Computed values

Calculations on HfCoGe in Pnma with r2SCAN yield a highest magnetic moment on any atom of 1.01 μB, a magnetization of 0.24 T, an absolute value of the spin polarization at E_F of 18 % and a FM stabilisation energy against the most favourable competing order of 9 meV per magnetic atom. With r2SCAN+rVV10, we obtain for Mn2VO5 in C2/c, no. 15 a highest magnetic moment on any atom of 3.94 μB, a magnetization of 0.00 T and a FM stabilisation energy against the most favourable competing order of -40 meV per magnetic atom. With r2SCAN+rVV10, we obtain for MnIn24As7Te24 in P1, no. 1 a highest magnetic moment on any atom of 3.76 μB, a magnetization of 0.00 T and a FM stabilisation energy against the most favourable competing order of -21 meV per magnetic atom. With r2SCAN, we obtain for Hf6Fe16Si7 in Fm-3m a highest magnetic moment on any atom of 2.40 μB, a magnetization of 0.00 T, an absolute value of the spin polarization at E_F of 0.00 % and a FM stabilisation energy against the most favourable competing order of -18 meV per magnetic atom. With r2SCAN, we obtain for Sc3MgIn in Cmcm, no. 63 (remark: the magnetic order is undecided) a highest magnetic moment on any atom of 0.40 μB, a magnetization of 0.08 T and an absolute value of the spin polarization at E_F of 6 %. With r2SCAN, we obtain for Li24CrNb7O28 in P1, no. 1 (remark: the magnetic order is undecided) a highest magnetic moment on any atom of 2.33 μB, a magnetization of 0.06 T and a FM stabilisation energy against the most favourable competing order of 0.0 meV per magnetic atom. Calculations on D023 MnPd3 in I4/mmm, no. 139 with r2SCAN yield a highest magnetic moment on any atom of 4.20 μB, a magnetization of 0.00 T, an absolute value of the spin polarization at E_F of 0.00 % and a FM stabilisation energy against the most favourable competing order of -35 meV per magnetic atom. Experimentally, it has an ordered moment of 4.1 μB (long-period Cu3Au-type superlattice, powder, for Mn, neutron diffraction). With r2SCAN, we obtain for V15RuP64 in C2, no. 5 a highest magnetic moment on any atom of 1.70 μB and a magnetization of 0.03 T. Calculations on Fe21Al2B6 in Fm-3m, no. 225 with revTPSS (remark: the magnetic order is undecided) yield a highest magnetic moment on any atom of 2.60 μB, a magnetization of 1.70 T and an absolute value of the spin polarization at E_F of 25 %. With r2SCAN, we obtain for SmCoGa2 in Cmmm, no. 65 (remark: 4f moments left out) a highest magnetic moment on any atom of 1.29 μB, a magnetization of 0.00 T, an absolute value of the spin polarization at E_F of 0.00 % and a FM stabilisation energy against the most favourable competing order of -78 meV per magnetic atom. With r2SCAN, we obtain for CoPt8 in I4/mmm, no. 139 a highest magnetic moment on any atom of 2.35 μB, a magnetization of 0.37 T, an absolute value of the spin polarization at E_F of 16 % and a FM stabilisation energy against the most favourable competing order of 18 meV per magnetic atom. Calculations on Zr5Hg3 in P4/mmm, no. 123 with r2SCAN (remark: the magnetic order is undecided) yield a highest magnetic moment on any atom of 0.19 μB, a magnetization of 0.02 T, an absolute value of the spin polarization at E_F of 1 % and a FM stabilisation energy against the most favourable competing order of 1 meV per magnetic atom. Calculations on BaPr2NiO5 in Immm, no. 71 with r2SCAN+U+rVV10 (remark: 4f moments left out) yield a highest magnetic moment on any atom of 1.62 μB, a magnetization of 0.00 T and a FM stabilisation energy against the most favourable competing order of -52 meV per magnetic atom. Calculations on VNiGa in P4mm, no. 99 with r2SCAN yield a highest magnetic moment on any atom of 1.40 μB, a magnetization of 0.00 T, an absolute value of the spin polarization at E_F of 0.00 % and a FM stabilisation energy against the most favourable competing order of -4 meV per magnetic atom. With r2SCAN, we obtain for Ti3Pb in P63/mmc, no. 194 a highest magnetic moment on any atom of 1.07 μB, a magnetization of 0.00 T, an absolute value of the spin polarization at E_F of 0.00 % and a FM stabilisation energy against the most favourable competing order of -40 meV per magnetic atom. Calculations on cubic double perovskite Ba2ZnReO6 with r2SCAN yield a highest magnetic moment on any atom of 0.45 μB, a magnetization of 0.09 T and a FM stabilisation energy against the most favourable competing order of 13 meV per magnetic atom. Experimentally, Ba2ZnReO6 (Fm-3m) has a saturation moment per atom of 0.024 μB (powder, 2 K, SQUID magnetometry).